Computed values

[r2SCAN0] Ba5In4Te4S7 (Imm2): calculated least direct gap = 3.00 eV; vs experiment: band gap = 2.13 eV (optical absorption edge)
[r2SCAN] spinel CdIn2O4 (Fd-3m): calculated least direct gap = 1.59 eV